Relaxed structures from a DFT study of interstitial Mn in HfO2 (P42/nmc)

They can include metastable forms and reference structures, such as a clean host or a free molecule. Learned potentials proposed many of the starting structures, and made any amorphous part.

A periodic cell (Hf20MnO40, charge +4, net moment 3 μB), relaxed in DD-RSH-CAM:
61
Lattice="3.5764 7.1528 -5.2019 3.5764 7.1528 5.2019 7.1528 -3.5764 -5.2019" pbc="T T T"
O 9.884 2.773 -8.076
O 8.028 4.431 -7.65
Hf 6.234 4.415 -6.549
Hf 9.877 4.456 -6.55
O 6.267 6.152 -5.563
O 6.213 2.66 -5.458
O 9.888 2.691 -5.466
O 9.771 6.309 -5.461
O 13.623 9.881 -5.493
O 7.985 0.969 -5.138
O 4.465 4.352 -5.077
O 8.113 4.379 -5.143
O 11.616 8.167 -5.071
O 4.919 8.044 -4.538
O 7.606 8.041 -4.534
Hf 7.961 -0.695 -4.042
Hf 8.051 2.675 -4.007
Hf 4.416 6.036 -4.028
Hf 8.133 6.047 -4.049
Hf 11.629 6.425 -3.861
Hf 4.539 2.678 -3.803
Hf 11.613 9.826 -3.841
Mn 6.261 8.042 -3.246
O 6.273 6.219 -3.067
O 6.248 9.866 -3.061
O 6.321 -1.015 -2.851
O 2.684 2.631 -2.878
O 9.768 6.383 -2.853
O 9.778 9.735 -2.864
O 6.339 2.662 -2.834
O 9.766 2.701 -2.839
O 8.1 0.838 -2.517
O 4.498 4.466 -2.472
O 8.002 4.52 -2.52
O 8.028 11.623 -2.474
O 11.637 8.08 -2.442
O 4.534 0.926 -2.131
O 4.817 8.006 -2.052
O 7.7 8.079 -2.048
Hf 6.392 0.885 -1.397
Hf 2.709 4.506 -1.354
Hf 9.708 4.469 -1.401
Hf 2.686 0.89 -1.293
Hf 6.248 4.409 -1.32
Hf 9.788 8.047 -1.343
Hf 6.279 11.67 -1.316
Hf 6.259 8.043 -0.576
O 2.695 2.78 -0.353
O 6.068 2.626 -0.276
O 9.897 6.196 -0.254
O 6.372 6.108 -0.169
O 6.159 9.974 -0.16
O 8.063 4.333 0.127
O 4.488 4.581 0.123
O 8.079 7.995 0.482
O 4.441 8.089 0.48
Hf 4.523 2.898 1.171
Hf 8.043 6.074 1.328
Hf 4.408 6.25 1.389
O 6.26 6.333 2.314
O 4.413 8.05 3.065

A periodic cell (Hf20MnO40, charge +2, net moment 5 μB), relaxed in DD-RSH-CAM with forces of up to 0.10 eV/Å left:
61
Lattice="3.5764 7.1528 -5.2019 3.5764 7.1528 5.2019 7.1528 -3.5764 -5.2019" pbc="T T T"
O 9.837 2.744 -8.038
O 8.012 4.456 -7.54
Hf 9.861 4.452 -6.549
Hf 6.273 4.485 -6.438
O 6.175 6.342 -5.541
O 13.48 9.754 -5.463
O 6.273 2.638 -5.447
O 9.828 2.714 -5.448
O 9.846 6.192 -5.368
O 8.108 0.89 -4.954
O 4.509 4.38 -5.027
O 7.994 4.458 -4.955
O 11.522 8.092 -4.927
O 8.143 8.015 -4.77
Hf 4.344 6.066 -3.971
Hf 8.18 10.022 -3.97
Hf 4.53 2.66 -3.862
Hf 8.047 2.674 -3.941
Hf 11.643 6.319 -3.913
Mn 6.266 8.046 -3.869
Hf 7.86 -0.767 -3.816
Hf 8.233 6.118 -3.823
Hf 11.625 9.831 -3.842
O 6.236 6.151 -3.007
O 6.284 9.944 -3.011
O 2.675 2.608 -2.912
O 9.789 2.57 -2.859
O 6.306 2.787 -2.859
O 6.176 -0.933 -2.754
O 9.915 6.293 -2.756
O 9.839 9.771 -2.833
O 4.411 4.459 -2.415
O 8.112 11.628 -2.414
O 7.966 0.835 -2.325
O 4.543 0.963 -2.305
O 8.13 4.522 -2.326
O 11.662 8.055 -2.338
O 7.945 7.957 -2.234
O 4.575 8.141 -2.236
Hf 2.681 0.889 -1.536
Hf 6.246 4.482 -1.418
Hf 6.273 11.603 -1.419
Hf 9.811 8.055 -1.347
Hf 6.243 0.873 -1.163
Hf 2.673 4.442 -1.236
Hf 9.85 4.483 -1.165
Hf 6.261 8.042 -1.017
O 2.791 2.587 -0.341
O 6.198 2.757 -0.259
O 6.339 6.179 -0.265
O 6.186 9.907 -0.264
O 9.829 6.314 -0.166
O 4.441 4.554 0.174
O 8.153 4.417 0.275
O 4.544 8.036 0.342
O 7.976 8.048 0.344
O 0.818 0.918 0.425
Hf 8.027 6.19 1.29
Hf 4.411 6.271 1.339
O 6.265 6.328 2.288
O 4.397 7.972 2.894

A periodic cell (Hf20MnO40, charge +1, net moment 4 μB), relaxed in DD-RSH-CAM with forces of up to 0.25 eV/Å left:
61
Lattice="3.5764 7.1528 -5.2019 3.5764 7.1528 5.2019 7.1528 -3.5764 -5.2019" pbc="T T T"
O 9.808 2.739 -8.041
O 8.016 4.492 -7.552
Hf 9.86 4.452 -6.565
Hf 6.28 4.494 -6.441
O 6.238 2.652 -5.465
O 9.867 2.708 -5.468
O 6.265 6.371 -5.538
O 13.417 9.765 -5.472
O 9.868 6.185 -5.415
O 8.103 0.919 -4.973
O 4.53 4.448 -5.02
O 8.005 4.439 -4.977
O 11.528 8.064 -4.929
O 8.214 8.035 -4.814
Hf 7.94 -0.785 -3.878
Hf 4.509 2.701 -3.911
Hf 8.046 2.681 -3.916
Hf 4.358 6.15 -3.935
Hf 8.156 6.143 -3.883
Hf 11.604 6.3 -3.903
Mn 6.264 8.046 -3.904
Hf 11.621 9.834 -3.901
Hf 8.162 9.945 -3.94
O 6.245 6.091 -2.995
O 6.275 9.998 -2.99
O 2.674 2.594 -2.933
O 9.816 2.573 -2.886
O 6.278 2.788 -2.885
O 6.234 -0.957 -2.796
O 9.86 6.318 -2.795
O 9.861 9.78 -2.836
O 4.391 4.437 -2.402
O 8.128 11.656 -2.401
O 4.554 0.932 -2.329
O 7.975 0.889 -2.342
O 8.121 4.472 -2.344
O 7.93 8.032 -2.273
O 11.656 8.024 -2.347
O 4.588 8.056 -2.278
Hf 2.683 0.893 -1.576
Hf 6.239 4.474 -1.426
Hf 9.807 8.062 -1.365
Hf 6.277 11.622 -1.425
Hf 6.258 0.878 -1.18
Hf 2.665 4.444 -1.24
Hf 9.835 4.488 -1.185
Hf 6.259 8.048 -1.031
O 2.699 2.568 -0.334
O 6.263 2.754 -0.27
O 6.301 6.18 -0.281
O 6.232 9.915 -0.278
O 9.809 6.331 -0.211
O 4.424 4.496 0.181
O 8.15 4.453 0.273
O 4.554 8.044 0.321
O 7.972 8.053 0.321
O 0.743 0.904 0.378
Hf 4.429 6.243 1.286
Hf 8.065 6.219 1.298
O 6.264 6.346 2.267
O 4.389 8.005 2.871

A periodic cell (Hf20MnO40, net moment 3 μB), relaxed in DD-RSH-CAM:
61
Lattice="3.5764 7.1528 -5.2019 3.5764 7.1528 5.2019 7.1528 -3.5764 -5.2019" pbc="T T T"
O 9.795 2.707 -8.077
O 8.008 4.461 -7.561
Hf 9.834 4.436 -6.584
Hf 6.262 4.467 -6.473
O 6.238 2.64 -5.495
O 9.832 2.69 -5.495
O 9.843 6.177 -5.452
O 6.225 6.287 -5.509
O 13.396 9.755 -5.499
O 8.073 0.905 -4.98
O 4.48 4.409 -5.022
O 7.997 4.426 -4.98
O 8.166 8.017 -4.908
O 11.526 8.037 -4.948
Hf 4.37 6.143 -3.955
Hf 8.122 9.916 -3.954
Hf 7.935 -0.822 -3.898
Hf 4.474 2.661 -3.921
Hf 8.034 2.665 -3.927
Hf 8.134 6.152 -3.897
Hf 11.617 6.256 -3.932
Mn 6.247 8.031 -3.931
Hf 11.612 9.817 -3.927
O 2.661 2.614 -2.918
O 9.816 2.576 -2.907
O 6.253 2.755 -2.908
O 6.237 6.113 -2.944
O 9.851 9.777 -2.875
O 6.255 9.948 -2.945
O 6.202 -0.936 -2.831
O 9.867 6.268 -2.832
O 4.507 0.921 -2.362
O 7.969 0.882 -2.356
O 4.395 4.439 -2.4
O 8.101 4.449 -2.356
O 11.638 8.023 -2.359
O 8.099 11.62 -2.401
O 4.505 8.049 -2.344
O 7.988 8.011 -2.343
Hf 2.67 0.877 -1.46
Hf 6.234 4.473 -1.421
Hf 9.812 8.046 -1.381
Hf 6.26 11.586 -1.42
Hf 2.655 4.439 -1.272
Hf 6.225 0.861 -1.23
Hf 9.844 4.469 -1.23
Hf 6.247 8.029 -1.192
O 2.694 2.619 -0.307
O 6.251 2.728 -0.296
O 6.293 6.193 -0.289
O 9.805 6.306 -0.25
O 6.201 9.866 -0.29
O 4.437 4.498 0.18
O 0.751 0.889 0.294
O 8.12 4.446 0.254
O 4.513 8.019 0.268
O 7.981 8.041 0.268
Hf 4.443 6.246 1.282
Hf 8.03 6.227 1.269
O 6.256 6.292 2.284
O 4.41 7.987 2.84

A periodic cell (Hf20MnO40, charge -1), relaxed in DD-RSH-CAM with forces of up to 0.11 eV/Å left:
61
Lattice="3.5764 7.1528 -5.2019 3.5764 7.1528 5.2019 7.1528 -3.5764 -5.2019" pbc="T T T"
O 9.911 2.683 -8.123
O 8.15 4.465 -7.602
Hf 6.344 4.447 -6.583
Hf 9.952 4.442 -6.613
O 13.109 9.753 -5.626
O 6.097 2.666 -5.526
O 9.862 2.706 -5.541
O 6.251 6.185 -5.542
O 9.752 6.154 -5.508
O 4.43 4.559 -5.094
O 7.964 0.896 -5.024
O 7.962 4.331 -5.033
O 11.322 8.035 -4.864
O 7.316 -2.679 -4.793
O 7.968 8.01 -4.676
Hf 8.157 -0.982 -4.003
Hf 8.135 6.059 -4.004
Hf 4.612 6.371 -3.991
Hf 11.735 9.848 -3.976
Hf 8.179 9.925 -3.954
Hf 8.082 2.588 -3.912
Hf 4.512 2.87 -3.949
Hf 11.677 6.327 -3.837
Mn 6.447 8.057 -3.312
O 9.903 2.602 -2.966
O 6.386 6.075 -2.955
O 6.344 10.037 -2.981
O 6.372 -0.909 -2.865
O 6.258 2.618 -2.932
O 2.748 2.702 -2.874
O 9.834 6.26 -2.865
O 9.932 9.84 -2.915
O 8.16 11.629 -2.463
O 8.088 0.932 -2.365
O 8.078 4.358 -2.429
O 4.53 4.468 -2.435
O 11.689 8.039 -2.385
O 4.685 8.04 -2.281
O 4.519 0.693 -2.107
O 7.999 8.209 -2.079
Hf 6.379 11.657 -1.467
Hf 2.77 4.505 -1.378
Hf 6.312 4.47 -1.36
Hf 9.904 8.086 -1.366
Hf 6.364 0.839 -1.318
Hf 9.788 4.518 -1.277
Hf 2.747 0.889 -1.183
Hf 6.308 8.113 -0.901
O 2.597 2.749 -0.361
O 6.105 2.679 -0.368
O 6.18 6.213 -0.282
O 9.533 6.389 -0.337
O 6.124 10.02 -0.231
O 4.422 4.494 0.163
O 7.933 4.478 0.222
O 4.502 8.08 0.385
O 7.796 8.122 0.582
Hf 4.557 6.224 1.28
Hf 8.144 6.262 1.366
O 6.306 6.183 2.301
O 4.495 8.023 3.031

A periodic cell (Hf20MnO40, charge +3, net moment 4 μB), relaxed in DD-RSH-CAM with forces of up to 0.16 eV/Å left:
61
Lattice="3.5764 7.1528 -5.2019 3.5764 7.1528 5.2019 7.1528 -3.5764 -5.2019" pbc="T T T"
O 9.839 2.727 -8.079
O 8.008 4.429 -7.65
Hf 9.835 4.434 -6.58
Hf 6.231 4.429 -6.533
O 6.223 2.641 -5.47
O 6.293 6.179 -5.547
O 9.822 6.239 -5.459
O 13.583 9.862 -5.482
O 9.888 2.704 -5.448
O 8.036 0.94 -5.066
O 4.483 4.375 -5.061
O 8.072 4.373 -5.116
O 11.588 8.141 -5.017
O 7.897 8.026 -4.736
O 4.878 8.054 -4.566
Hf 8.163 6.057 -4.054
Hf 7.925 -0.722 -3.961
Hf 8.037 2.67 -3.982
Hf 4.393 6.057 -3.995
Hf 11.595 9.845 -3.869
Hf 4.516 2.671 -3.829
Hf 11.637 6.418 -3.842
Mn 6.326 8.045 -3.338
O 6.273 6.196 -3.056
O 6.25 9.891 -3.051
O 2.685 2.663 -2.859
O 6.308 2.688 -2.851
O 9.788 9.75 -2.878
O 6.255 -0.986 -2.849
O 9.764 2.664 -2.831
O 9.793 6.335 -2.847
O 4.479 4.485 -2.451
O 8.032 4.505 -2.5
O 8.03 11.619 -2.452
O 8.033 0.831 -2.429
O 11.617 8.069 -2.395
O 4.522 0.912 -2.245
O 7.768 8.064 -2.127
O 4.628 8.011 -2.023
Hf 6.259 4.466 -1.371
Hf 9.72 4.474 -1.365
Hf 9.761 8.042 -1.355
Hf 2.707 0.89 -1.3
Hf 6.31 0.885 -1.316
Hf 2.695 4.497 -1.326
Hf 6.261 11.658 -1.337
Hf 6.192 8.055 -0.7
O 2.787 2.749 -0.345
O 6.142 2.698 -0.296
O 6.354 6.147 -0.187
O 9.903 6.221 -0.249
O 6.181 9.965 -0.168
O 8.081 4.386 0.148
O 4.494 4.587 0.137
O 8.034 8.015 0.412
O 4.55 8.081 0.564
Hf 4.546 2.881 1.143
Hf 8.013 6.132 1.323
Hf 4.412 6.241 1.395
O 6.251 6.293 2.335
O 4.423 8.024 3.104

A periodic cell (Hf20MnO40, charge +1), relaxed in DD-RSH-CAM with forces of up to 0.18 eV/Å left:
61
Lattice="3.5764 7.1528 -5.2019 3.5764 7.1528 5.2019 7.1528 -3.5764 -5.2019" pbc="T T T"
O 9.774 2.656 -7.999
O 7.998 4.47 -7.542
Hf 9.772 4.438 -6.52
Hf 6.227 4.507 -6.486
O 6.236 6.391 -5.635
O 6.252 2.67 -5.434
O 9.819 2.665 -5.432
O 9.881 6.188 -5.417
O 13.383 9.807 -5.422
O 4.504 4.486 -4.96
O 8.076 0.862 -4.939
O 7.992 4.473 -4.941
O 11.583 8.051 -4.943
O 8.239 8.012 -4.844
Mn 6.245 8.029 -4.46
Hf 4.548 2.672 -3.951
Hf 11.618 6.24 -3.974
Hf 8.035 2.667 -3.944
Hf 4.346 6.225 -3.855
Hf 8.145 9.835 -3.857
Hf 11.61 9.817 -3.874
Hf 7.912 -0.88 -3.831
Hf 8.159 6.215 -3.828
O 6.246 6.474 -3.083
O 6.246 9.584 -3.083
O 2.703 2.671 -3.003
O 6.171 -0.922 -2.801
O 9.766 2.642 -2.833
O 6.303 2.694 -2.836
O 9.898 6.251 -2.802
O 9.868 9.823 -2.8
O 4.543 0.917 -2.404
O 4.487 4.505 -2.352
O 8.006 11.558 -2.353
O 8.043 0.765 -2.328
O 8.027 4.563 -2.33
O 4.387 8.027 -2.284
O 8.106 8.028 -2.288
O 11.646 8.01 -2.337
Hf 2.673 0.879 -1.697
Hf 2.688 4.401 -1.283
Hf 6.256 4.383 -1.287
Hf 6.246 8.03 -1.332
Hf 9.871 8.046 -1.316
Hf 6.236 11.674 -1.287
Hf 6.262 0.838 -1.248
Hf 9.81 4.491 -1.249
O 2.676 2.517 -0.431
O 6.289 6.193 -0.399
O 6.213 9.866 -0.398
O 6.264 2.675 -0.221
O 9.769 6.293 -0.216
O 4.412 4.421 0.242
O 8.065 4.43 0.257
O 4.553 8 0.268
O 7.95 8.059 0.264
O 0.675 0.894 0.363
Hf 8.03 6.242 1.223
Hf 4.368 6.233 1.254
O 6.216 6.239 2.197
O 4.378 7.992 2.799

A periodic cell (Hf20MnO40, charge +1, net moment 4 μB), relaxed in DD-RSH-CAM with forces of up to 0.12 eV/Å left:
61
Lattice="3.5764 7.1528 -5.2019 3.5764 7.1528 5.2019 7.1528 -3.5764 -5.2019" pbc="T T T"
O 9.821 2.746 -8.07
O 7.987 4.44 -7.569
Hf 9.844 4.442 -6.605
Hf 6.259 4.482 -6.451
O 6.187 6.364 -5.568
O 6.262 2.622 -5.489
O 9.809 2.709 -5.489
O 13.43 9.73 -5.504
O 9.875 6.153 -5.417
O 8.11 0.876 -4.986
O 4.522 4.395 -5.049
O 7.959 4.455 -4.987
O 11.487 8.068 -4.939
O 8.213 8.002 -4.832
Hf 8.034 2.665 -3.974
Hf 4.353 6.119 -3.994
Hf 11.6 6.288 -3.952
Hf 8.14 9.941 -3.993
Hf 7.912 -0.808 -3.857
Hf 4.509 2.678 -3.9
Hf 8.157 6.139 -3.857
Mn 6.247 8.031 -3.936
Hf 11.612 9.818 -3.882
O 2.651 2.574 -2.957
O 6.22 6.076 -3.021
O 6.273 9.986 -3.022
O 9.785 2.536 -2.915
O 6.284 2.794 -2.916
O 9.825 9.738 -2.868
O 6.188 -0.972 -2.798
O 9.881 6.304 -2.799
O 7.95 0.847 -2.351
O 4.373 4.418 -2.431
O 8.122 4.482 -2.353
O 11.659 8.043 -2.367
O 8.12 11.641 -2.433
O 4.548 0.952 -2.35
O 7.921 7.958 -2.287
O 4.572 8.102 -2.287
Hf 2.671 0.877 -1.609
Hf 6.23 4.462 -1.467
Hf 6.264 11.597 -1.466
Hf 9.802 8.042 -1.402
Hf 6.238 0.853 -1.178
Hf 2.657 4.423 -1.249
Hf 9.832 4.477 -1.178
Hf 6.247 8.03 -1.053
O 2.732 2.543 -0.366
O 6.217 2.753 -0.302
O 6.332 6.156 -0.305
O 6.162 9.903 -0.305
O 9.773 6.33 -0.215
O 4.394 4.512 0.153
O 8.159 4.415 0.263
O 4.554 8.003 0.306
O 7.939 8.056 0.306
O 0.705 0.905 0.371
Hf 8.046 6.196 1.249
Hf 4.408 6.228 1.303
O 6.266 6.333 2.245
O 4.37 7.955 2.853

A periodic cell (Hf20MnO40, charge +7, net moment 2 μB), relaxed in DD-RSH-CAM with forces of up to 0.27 eV/Å left:
61
Lattice="3.5764 7.1528 -5.2019 3.5764 7.1528 5.2019 7.1528 -3.5764 -5.2019" pbc="T T T"
O 9.837 2.657 -7.877
O 7.993 4.484 -7.712
Hf 6.172 4.414 -6.584
Hf 9.555 4.585 -6.47
O 5.714 6.623 -5.553
O 6.307 2.651 -5.41
O 9.787 2.811 -5.333
O 9.815 6.343 -5.292
O 13.606 9.904 -5.339
O 8.133 0.992 -5.068
O 4.552 4.346 -5.091
O 7.871 4.649 -5.11
O 11.743 8.116 -5.025
O 7.762 8.035 -4.921
Mn 6.044 8.013 -4.383
Hf 4.575 2.554 -3.974
Hf 7.989 2.828 -4.006
Hf 7.905 -0.605 -3.898
Hf 4.363 5.886 -3.87
Hf 11.679 6.372 -3.939
O 4.222 8.001 -3.914
Hf 11.673 9.834 -3.855
Hf 8.268 6.28 -3.801
Hf 8.226 9.841 -3.822
O 6.207 6.671 -3.102
O 6.194 9.364 -3.127
O 2.739 2.633 -2.946
O 6.335 2.62 -2.768
O 6.25 -0.966 -2.724
O 9.686 2.668 -2.739
O 9.945 6.217 -2.725
O 9.908 9.907 -2.735
O 4.561 0.833 -2.511
O 7.948 4.608 -2.504
O 11.668 8.011 -2.456
O 7.93 11.527 -2.48
O 8.113 0.737 -2.379
O 4.53 4.451 -2.416
O 8.252 8.036 -2.424
Hf 2.651 0.831 -1.871
Hf 6.322 0.851 -1.402
Hf 9.723 4.439 -1.447
Hf 2.681 4.614 -1.308
Hf 6.553 7.989 -1.252
Hf 9.963 7.976 -1.278
Hf 6.244 4.284 -1.224
O 4.472 8.032 -1.223
Hf 6.255 11.704 -1.205
O 2.067 2.191 -0.367
O 6.346 6.129 -0.37
O 6.346 9.819 -0.353
O 9.936 6.143 -0.154
O 6.153 2.547 -0.12
O 8.058 4.32 0.08
O 4.252 4.331 0.154
O 8.129 7.942 0.16
O 4.574 8.022 0.21
Hf 8.043 6.099 1.194
Hf 4.279 6.139 1.324
O 6.203 6.162 2.245
O 4.364 7.937 2.586

A periodic cell (Hf20MnO40, charge +2, net moment 1 μB), relaxed in DD-RSH-CAM with forces of up to 0.15 eV/Å left:
61
Lattice="3.5764 7.1528 -5.2019 3.5764 7.1528 5.2019 7.1528 -3.5764 -5.2019" pbc="T T T"
O 9.852 2.725 -8.077
O 8.05 4.452 -7.601
Hf 6.266 4.426 -6.511
Hf 9.885 4.469 -6.537
O 6.242 2.649 -5.47
O 9.862 2.7 -5.476
O 6.261 6.18 -5.531
O 9.786 6.288 -5.455
O 13.559 9.845 -5.492
O 8.02 0.934 -5.038
O 4.472 4.377 -5.021
O 8.082 4.412 -5.045
O 11.616 8.113 -5.004
O 4.758 8.046 -4.701
O 7.771 8.038 -4.699
Hf 7.984 -0.759 -3.956
Hf 8.048 2.674 -3.962
Hf 4.415 6.092 -3.987
Hf 8.108 6.109 -3.964
Hf 8.1 9.993 -3.988
Hf 11.632 6.364 -3.869
Hf 11.618 9.826 -3.862
Hf 4.489 2.663 -3.822
Mn 6.262 8.044 -3.401
O 6.25 6.122 -2.996
O 6.27 9.969 -2.99
O 2.661 2.635 -2.867
O 6.301 2.7 -2.858
O 9.8 2.665 -2.862
O 9.815 9.785 -2.868
O 6.273 -0.936 -2.846
O 9.815 6.305 -2.848
O 8.051 0.879 -2.42
O 4.447 4.438 -2.41
O 8.049 4.48 -2.425
O 11.615 8.061 -2.393
O 8.078 11.654 -2.411
O 4.517 0.957 -2.207
O 7.866 8.039 -2.173
O 4.651 8.056 -2.178
Hf 6.237 4.447 -1.352
Hf 2.684 0.889 -1.287
Hf 6.339 0.896 -1.346
Hf 2.675 4.495 -1.316
Hf 9.759 4.456 -1.349
Hf 9.78 8.033 -1.33
Hf 6.288 11.633 -1.348
Hf 6.26 8.044 -0.869
O 6.13 2.661 -0.279
O 2.702 2.751 -0.321
O 9.885 6.214 -0.251
O 6.32 6.171 -0.201
O 6.211 9.912 -0.194
O 8.061 4.387 0.193
O 4.483 4.556 0.18
O 8.044 8.009 0.401
O 4.478 8.075 0.398
Hf 8.04 6.136 1.32
Hf 4.457 6.265 1.374
O 6.284 6.324 2.327
O 4.428 8.011 2.988

A periodic cell (Hf20MnO40, charge +2, net moment 5 μB), relaxed in DD-RSH-CAM with forces of up to 0.16 eV/Å left:
61
Lattice="3.5764 7.1528 -5.2019 3.5764 7.1528 5.2019 7.1528 -3.5764 -5.2019" pbc="T T T"
O 9.83 2.751 -8.043
O 8.012 4.46 -7.547
Hf 9.874 4.444 -6.568
Hf 6.275 4.484 -6.436
O 6.207 6.339 -5.522
O 13.47 9.754 -5.458
O 6.246 2.641 -5.449
O 9.854 2.713 -5.449
O 9.837 6.187 -5.391
O 8.098 0.916 -4.974
O 4.511 4.397 -5.028
O 8.002 4.436 -4.976
O 11.515 8.086 -4.93
O 8.135 8.019 -4.769
Hf 4.347 6.075 -3.961
Hf 8.177 10.012 -3.961
Hf 7.883 -0.744 -3.861
Hf 4.524 2.669 -3.868
Hf 8.049 2.676 -3.923
Hf 8.213 6.097 -3.866
Hf 11.638 6.329 -3.893
Hf 11.626 9.832 -3.86
Mn 6.264 8.045 -3.79
O 6.254 6.098 -3.01
O 6.267 9.993 -3.013
O 2.676 2.597 -2.901
O 9.8 2.551 -2.867
O 6.297 2.807 -2.869
O 6.208 -0.967 -2.783
O 9.887 6.326 -2.784
O 9.846 9.761 -2.84
O 4.4 4.46 -2.413
O 8.122 11.626 -2.413
O 7.955 0.859 -2.343
O 4.554 0.953 -2.298
O 8.142 4.498 -2.345
O 11.665 8.05 -2.345
O 7.909 8.016 -2.231
O 4.611 8.079 -2.234
Hf 2.683 0.889 -1.516
Hf 6.249 4.482 -1.43
Hf 9.8 8.065 -1.368
Hf 6.272 11.603 -1.433
Hf 6.247 0.876 -1.158
Hf 2.672 4.445 -1.231
Hf 9.848 4.478 -1.16
Hf 6.26 8.043 -0.959
O 2.751 2.59 -0.322
O 6.205 2.755 -0.258
O 6.326 6.166 -0.245
O 9.838 6.32 -0.188
O 6.196 9.921 -0.244
O 4.436 4.537 0.174
O 8.157 4.425 0.27
O 0.818 0.913 0.429
O 4.547 8.047 0.36
O 7.974 8.038 0.359
Hf 8.033 6.182 1.311
Hf 4.419 6.263 1.333
O 6.266 6.336 2.301
O 4.389 7.979 2.905

A periodic cell (Hf20MnO40, charge -2, net moment 3 μB), relaxed in DD-RSH-CAM with forces of up to 0.17 eV/Å left:
61
Lattice="3.5764 7.1528 -5.2019 3.5764 7.1528 5.2019 7.1528 -3.5764 -5.2019" pbc="T T T"
O 9.819 3.119 -8.378
O 8.038 4.687 -7.478
Hf 9.943 4.414 -6.673
Hf 6.288 4.451 -6.487
O 10.15 2.621 -5.8
O 6.14 2.604 -5.372
O 9.771 6.086 -5.41
O 6.415 6.295 -5.448
O 8.152 1.003 -5.069
O 4.521 4.582 -5.053
O 8.044 4.228 -5.013
O 11.468 7.963 -4.948
O 8.399 7.958 -4.558
Hf 11.658 9.824 -4.106
Hf 8.002 -0.836 -4.037
Hf 4.429 2.847 -3.977
Hf 8.162 5.967 -3.994
Mn 6.318 8.029 -3.884
Hf 7.883 2.607 -3.769
Hf 4.512 6.214 -3.833
Hf 11.616 6.281 -3.754
Hf 8.19 9.88 -3.77
O 9.807 2.268 -3.217
O 6.389 6.037 -2.911
O 6.213 9.957 -2.85
O 6.34 -0.948 -2.791
O 2.713 2.561 -2.791
O 6.103 2.763 -2.785
O 9.778 6.373 -2.755
O 10.021 9.894 -2.791
O 11.848 8.236 -2.533
O 7.895 0.958 -2.355
O 8.173 4.34 -2.405
O 4.34 4.528 -2.439
O 4.679 7.98 -2.392
O 8.114 11.507 -2.347
O 4.421 0.653 -2.054
O 8.09 8.333 -2.033
Hf 2.414 0.85 -1.491
Hf 6.234 11.679 -1.509
Hf 10.09 8.06 -1.398
Hf 6.25 4.494 -1.305
Hf 2.671 4.192 -1.194
Hf 9.864 4.748 -1.166
Hf 6.188 0.786 -1.12
Hf 6.318 8.206 -1.055
O 9.597 2.713 -0.527
O 6.109 6.284 -0.358
O 6.314 2.687 -0.245
O 6.267 10.047 -0.179
O 2.923 2.453 -0.125
O 9.596 6.505 -0.071
O 0.819 0.81 0.131
O 4.548 4.384 0.189
O 7.958 4.595 0.228
O 4.532 8.166 0.223
O 7.654 8.111 0.612
Hf 4.424 6.284 1.082
Hf 8.052 6.304 1.493
O 6.124 6.255 2.314
O 4.203 7.85 2.648

A periodic cell (Hf20MnO40, charge -3), relaxed in DD-RSH-CAM with forces of up to 0.13 eV/Å left:
61
Lattice="3.5764 7.1528 -5.2019 3.5764 7.1528 5.2019 7.1528 -3.5764 -5.2019" pbc="T T T"
O 9.587 2.696 -7.876
O 8.197 4.79 -7.466
Hf 6.337 4.555 -6.544
Hf 9.857 4.314 -6.362
O 10.186 6.216 -5.788
O 6.783 2.731 -5.664
O 9.848 2.476 -5.384
O 6.368 6.286 -5.381
O 13.422 9.829 -5.375
O 8.016 0.702 -5.098
O 11.583 8.074 -5.08
O 8.45 7.87 -5.048
O 4.83 4.187 -4.92
O 8.272 4.537 -4.877
Hf 11.52 6.235 -4.101
Hf 8.049 9.598 -4.054
Hf 11.457 9.766 -3.987
Hf 8.013 2.695 -3.902
Hf 3.962 5.655 -3.864
Mn 5.445 7.366 -3.901
Hf 8.302 -0.891 -3.792
Hf 7.911 6.3 -3.839
Hf 4.248 2.619 -3.739
O 6.337 -0.553 -3.188
O 6.185 2.468 -3.063
O 9.804 5.95 -3.066
O 9.782 10.057 -2.906
O 9.795 2.733 -2.844
O 2.449 2.619 -2.74
O 6.518 10.089 -2.701
O 6.302 6.166 -2.589
O 11.389 7.986 -2.527
O 8.154 0.943 -2.448
O 8.212 8.045 -2.438
O 4.35 0.947 -2.346
O 7.915 4.25 -2.28
O 4.488 8.255 -2.321
O 4.383 4.387 -2.177
O 8.053 12.023 -2.047
Hf 6.255 0.86 -1.503
Hf 6.361 8.068 -1.458
Hf 2.4 4.407 -1.403
Hf 9.832 4.469 -1.426
Hf 6.223 11.606 -1.299
Hf 2.569 0.914 -1.194
Hf 9.819 8.096 -1.181
Hf 6.233 4.596 -1.089
O 9.356 6.246 -0.55
O 6.28 2.643 -0.373
O 2.948 2.794 -0.261
O 6.358 6.42 -0.153
O 6.177 9.81 -0.196
O 0.751 1.288 0.002
O 8.135 8.249 0.184
O 4.366 7.934 0.287
O 7.91 4.433 0.362
O 4.795 4.451 0.506
Hf 8.077 6.291 1.271
Hf 4.495 6.215 1.445
O 6.321 6.257 2.387
O 4.479 7.864 2.863
